{"formula": "Ba3V4O13", "sg": "C2/c", "xc": "HSE06", "volume per atom [Å3/atom]": 17, "expt.": "volume = 16.68 Å³/atom (diffraction)"}